First-principles data

With r2SCAN, we obtain for F_i in PtNi7Si8 (space group #2) a V(host + one F atom) − V(host) of 15.1 Å^3 and a difference in total cell magnetic moment (with minus without one interstitial F atom) of 0.00 Bohr magnetons. Calculations on AgCa2Ge2 (space group #12) with r2SCAN yield a net magnetic moment μ of 0.00 μB per atom. With r2SCAN, we obtain for the CuNb4Si(1 0 1) surface (space group #124) a specific surface energy of 2.45 J/m2. With r2SCAN, we obtain for V_Ti^{×} in CuTiGe (space group #62) (Ti-rich chemical potentials) a defect formation enthalpy ΔHf of 2.23 eV. Calculations on a dilute As solute in NiCo3Si8 (space group #221) with r2SCAN yield a ΔH_sol(As) of 0.57 eV, an E_sol(As) at the solubility limit of 0.73 eV and a misfit volume of As of 3.1 Å^3. Calculations on MgBaF4 (space group #63) with r2SCAN+rVV10 yield a net magnetic moment μ of 0.00 μB per atom. Experimentally, CoF2 (P42/mnm) has a volume of 11.69 Å³/atom (diffraction). Calculations on rutile-type CoF2 with r2SCAN yield a volume per atom of 11.6 Å3/atom. With HSE06, we obtain for VCl3·6H2O (space group #167) a theoretical minimum vertical gap between the valence and conduction bands of 3.69 eV.